We ran TASK on half-Heusler HfPdSn in F4̄3m, #216 (+1.2% biaxial strain in the (111) plane) (remark: doubtful: the run may have ended in a false, metastable or unconverged electronic or spin state) and found that its theoretical energy band gap is 0.00 eV.
We ran DFT-LDA on KCaP in P4/nmm, #129 and found that its theoretical energy band gap is 1.54 eV.
We ran DD-r2SCANH on magnesium cyanamide (MgCN₂) in R3̄m, #166 and found that its theoretical lowest direct band-gap energy E_dir is 7.341 eV.
We ran BEEF-vdW on CaAg₂S₄ in I4₁/a, #88 and found that its atomic volume is 22.2 Å^3/atom.
We ran PET-OMat-S (machine-learned potential) on ScAuO₂ in P6₃/mmc, #194 (+1% biaxial strain in the (0001) plane) and found that its isotropic average of the lattice thermal conductivity tensor at 300 K is 14.01 W/(m K), its phonon thermal conductivity κ_ph in the plane normal to c at 300 K is 10.87 W/(m K), its c-axis lattice thermal conductivity at 300 K is 20.28 W/(m K) and its κ_l,avg (300 K, no isotope scattering) is 14.01 W/(m K).
We ran HSE06+D3(BJ) on nickel(II) telluride (NiTe) in R3̄m, #166 (-2% uniaxial strain along [1-100]) (remark: without LO-TO splitting) and found that its highest Γ-point phonon frequency is 258 cm⁻¹.
We ran r²SCAN on HfSnO₄ in Pmn2₁, #31 (remark: without LO-TO splitting) and found that its highest Γ-point phonon frequency is 691 cm⁻¹.
When ZrMnCoGe in F4̄3m, #216 is calculated with GGA-PBEsol (remark: doubtful: the gap is so narrow that the bands may be crossed or inverted), the theoretical lowest direct band-gap energy E_dir is 0.108 eV.
We ran HSE on La2PtAu in R3m (remark: without LO-TO splitting) and found that its highest Γ-point phonon frequency is 133 cm⁻¹.
When KRbH2F4 in I422 is calculated with vdW-DF2, the ΔH_f is -2.49 eV per atom.
When CsBaSb in P4/nmm is calculated with r²SCAN (remark: without LO-TO splitting), the highest Γ-point phonon frequency is 108 cm⁻¹.
When YZrBi in P4/nmm, #129 is calculated with DFT-LDA, the density of states within about 0.2 eV of the Fermi energy is 0.923 states/eV per atom.
We ran r2SCAN+D4+SOC on monoclinic arsenic telluride (-2% biaxial strain in the (001) plane) and found that its atomic volume is 28.8 Å^3/atom. In the lab, unstrained As2Te3 (C2/m) shows a volume of 28.47 Å³/atom (diffraction).
When Al₂B₄N₅P in R3, #146 is calculated with HSE, the theoretical lowest direct band-gap energy E_dir is 4.795 eV.
We ran DFT-LDA on Cu₂PbSe₂Te in Imm2, #44 and found that its density of states within about 0.2 eV of the Fermi energy is 0.612 states/eV per atom.
We ran r²SCAN on WRhCu4 in F-43m and found that its density of states within about 0.2 eV of the Fermi energy is 0.599 states/eV per atom, its unscreened plasma energy averaged over polarisation directions is 3.692 eV and its bulk resistivity × MFP, directional mean is 11.62 10⁻¹⁶ Ω m².
When GaAlBi2 in R3m is calculated with GGA-PBEsol, the theoretical energy band gap is 0.00 eV.
When Ga2Te3 in I41md (+1.5% biaxial strain in the (001) plane) is calculated with HISS, the theoretical lowest direct band-gap energy E_dir is 2.143 eV.
We ran DFT-LDA on V₂Al₃ in P4/m, #83 and found that its density of states within about 0.2 eV of the Fermi energy is 0.686 states/eV per atom.
We ran PBEsol+DMFT on La3FeSb in P4mm and found that its maximum dynamically screened moment of a d shell in the paramagnetic state is 0.142 Bohr magnetons, its highest instantaneous on-site magnetic moment of the d electrons is 1.663 Bohr magnetons and its QP mass enhancement is 1.072.
When Al₄PNSb₂ in P4̄m2, #115 is calculated with GGA-PBEsol, the atomic volume is 20.7 Å^3/atom.
When In5NP3As in R3m is calculated with LAK, the theoretical energy band gap is 0.00 eV.
When Rh2O3(II)-type gallium oxide (-1% biaxial strain in the (100) plane) is calculated with r2SCAN+D3(BJ)-ATM, the theoretical lowest direct band-gap energy E_dir is 3.530 eV. In the lab, unstrained Ga2O3 (β, C2/m) shows a smallest direct gap of 4.9 eV (ARPES).
We ran DD-PBE0 on ordered CaS₀.₅Se₀.₅ in R3̄m, #166 (-0.75% uniaxial strain along [0001]) and found that its theoretical lowest direct band-gap energy E_dir is 4.247 eV.